Ni$_{6}$TiGe$_{6}$ (space group P6/mmm), (10$\bar{1}$1) slab, 3.8 Å film | r2SCAN meta-GGA | total magnetic moment per atom 0.03 μB per atom
UAsTe (space group P4/nmm) | PBEsol+SOC | total magnetic moment per atom 0.60 μB per atom; vs experiment: UAsTe (I4/mmm): saturation moment per atom 0.43 μB (magnetization)